Simulation summary

Zn3P2S8 (P-4n2) was studied in optB88-vdW, where its volume equals 22 Å³/atom. Experimentally, it has a volume of 21.31 Å³/atom (diffraction).

Al2MnO4 spinel was studied in MS2, where its volume equals 10 Å³/atom.

Tl3AsSe3 (R3m) was studied in optB86b-vdW, where its volume equals 29 Å³/atom. In the lab, Tl3AsSe3 (R3m) shows a volume of 28.50 Å³/atom (diffraction).

Within PBE+D3, β-Na2S2 is found to have a volume of 21 Å³/atom. In experiments on Na2S2 (R-3m), the volume is 26.23 Å³/atom (diffraction).

Within optB86b-vdW, Mg3Al2Si3O12 (Ia-3d) is found to have a volume of 10 Å³/atom. In experiments on Mg3Al2Si3O12 (Ia-3d), the volume is 9.39 Å³/atom (293 K, diffraction).

Within DFT-PBEsol, orthorhombic BaCO3 (Pnma) is found to have a volume of 15 Å³/atom. Experiment gives it a volume of 15.23 Å³/atom (298 K, diffraction).

Within HSEsol, Cs3Sb2Br9 (P-3m1) is found to have a volume of 37 Å³/atom. Experimentally, Cs3Sb2Br9 (P-3m1) has a volume of 37.80 Å³/atom (diffraction).

Within AM05, elpasolite InAgCs2Cl6 is found to have a volume of 29 Å³/atom. In experiments on InAgCs2Cl6 (Fm-3m), the volume is 28.68 Å³/atom (213 K, diffraction).

Within DFT-PBEsol, Ag2KPS4 (I-42m) is found to have a volume of 22 Å³/atom. When it is measured, the volume is 22.56 Å³/atom (diffraction).

Within rVV10, half-Heusler SnPtMn (F-43m) is found to have a volume of 20 Å³/atom. Measurements on it find a volume of 20.48 Å³/atom (diffraction).

strontianite (SrCO3) (Pnma) was studied in PBE0, where its volume equals 13 Å³/atom. Experimentally, SrCO3 (Pnma) has a volume of 12.76 Å³/atom (diffraction).

Within PBE+D3, Ca3Fe2Si3O12 (Ia-3d) is found to have a volume of 11 Å³/atom. In the lab, Ca3Fe2Si3O12 (Ia-3d) shows a volume of 10.97 Å³/atom (293 K, diffraction).